Computed values

We ran HSE06+D3 on Y4C2F (R-3m) (temperature: 300) (remark: without scattering by electrons; metallic, and in good metals electrons carry most of the heat; the lattice part leaves out scattering by electrons, so may be too high) and found that its κ_L along the highest-κ_L direction (BTE, HSE06, 300 K) is 5.68 W/m·K, its HSE06-BTE average κ_lat at 300 K with no isotope scattering is 4.28 W/m·K, its HSE06 lattice thermal conductivity in the a direction at 300 K from the phonon BTE is 5.68 W/m·K, its HSE06-BTE κ_l ∥ b at 300 K is 5.68 W/m·K and its HSE06 κ_ph(300 K) along the crystallographic c axis from the Peierls–Boltzmann equation is 1.45 W/m·K.
We ran DFT (r2SCAN) on W5N6 (P6_3/mcm) and found that its cell volume per atom is 10.5 Å³/atom.
We ran r2SCAN, with independent particles on Sc4CoRu (I422) and found that its k_film(193 nm) is 2.08 and its film RI at 193 nm is 0.89.
We ran r2SCAN+rVV10 on ScInS3 (Cmc2_1) and found that its lattice thermal conductivity κ_a at 300 K from r2SCAN BTE calculations is 8.28 W/m·K, its lattice contribution to the thermal conductivity along b at 300 K (Boltzmann transport, r2SCAN meta-GGA) is 1.39 W/m·K, its κ_L along c at 300 K (r2SCAN-BTE) is 5.89 W/m·K, its mean free path above which phonons carry half of the heat at 300 K (Boltzmann transport, r²SCAN) is 61.2 nm, its mean κ_lat at 300 K with no phonon–isotope scattering (r2SCAN phonon BTE) is 5.20 W/m·K and its four-phonon scattering fraction for heat-carrying modes at 300 K from the Boltzmann transport equation with r2SCAN is 11.1 %.
We ran r2SCAN+rVV10 on RbNbSe3 (Cmc2_1) and found that its shear modulus G is 11 GPa and its elastic modulus (E) is 28 GPa.
When KSb3O4Cl2 (Amm2) is calculated with r2SCAN+rVV10, the cell volume per atom is 17.9 Å³/atom.
We ran DFT (LDA) on NiAs-type ScTe (P63/mmc) (compare: elements) and found that its calculated E_g (LDA) is 0.00 eV.
When 1T-SiS2 (P-3m1) is calculated with Boltzmann equation in r2SCAN+rVV10, the mean fractional phonon linewidth ⟨Γ/ω⟩ at T = 300 K from r²SCAN is 1.0 %.
We ran DD-RSH-CAM with spin-orbit coupling on Mg3HgTe4 (P-43m) and found that its calculated VBM–CBM gap is 2.23 eV.
When KCu2Mg2V3O12 (C2/c) is calculated with r2SCAN+U, the cell volume per atom is 12.3 Å³/atom. In experiments on it, the volume is 12.31 Å³/atom (diffraction).
We ran r2SCAN, averaged at 300 K, over all directions on Lu3Sb5O12 (I-43m) and found that its average hole effective mass is 6.79 m_0.
We ran hybrid DFT (HSE06) on CuMg2GaS4 (I-42m) and found that its total magnetic moment per atom is 0.00 μ_B/atom.